First-principles data

With LAK, we obtain for trigonal HfZrTiN3 in P3m1, No. 156 a DOS within ~0.2 eV of EF of 0.333 states/eV per atom.

Calculations on cubic SiGe7 in P-43m, No. 215 ((111) plane strained biaxially by -1.6%) with DFT (PBEsol) (remark: doubtful: the gap is so narrow that the bands may be crossed or inverted) yield a theoretical direct gap Eg,dir of 0.371 eV.

Calculations on tetragonal ErBi2O4Cl in P4/mmm, No. 123 with MACE-MPA-0 (machine-learned potential) yield a volume per atom of 17.1 Å3/atom. As measured, it has a volume of 16.37 Å³/atom (diffraction).

With DFT (PBEsol), we obtain for monoclinic GaAl3P4 in Cm, No. 8 (keeping the GaAl3As4 lattice) (remark: without LO-TO splitting) a highest phonon wavenumber at q = 0 (without LO–TO splitting) of 377 cm⁻¹.

Calculations on L10 NiCu in P4/mmm, No. 123 ((100) plane strained biaxially by +4.5%) with DFT (PBEsol) yield a lowest zone-center optical phonon frequency (negative if imaginary) of 168.8 cm⁻¹.

With DFT (PBE), we obtain for tetragonal Ba3HfSn2O9 in P4/mmm, No. 123 a theoretical density of 7.302 g/cm³, a ⟨dNN⟩ of 2.266 angstrom, a unit cell dimension a of 4.199 angstrom, a c lattice constant of 12.54 angstrom and a Sn-site bond length averaged over the 6 nearest neighbours of 2.096 angstrom.

Calculations on orthorhombic TiMo in Cmmm, No. 65 with DFT (PBEsol) yield a DOS within ~0.2 eV of EF of 1.214 states/eV per atom and a mean Fermi speed of 4.396 10⁵ m/s.

With DFT (LDA), we obtain for cubic MnCoSe in F-43m, No. 216 a lowest zone-center optical phonon frequency (negative if imaginary) of 197.7 cm⁻¹.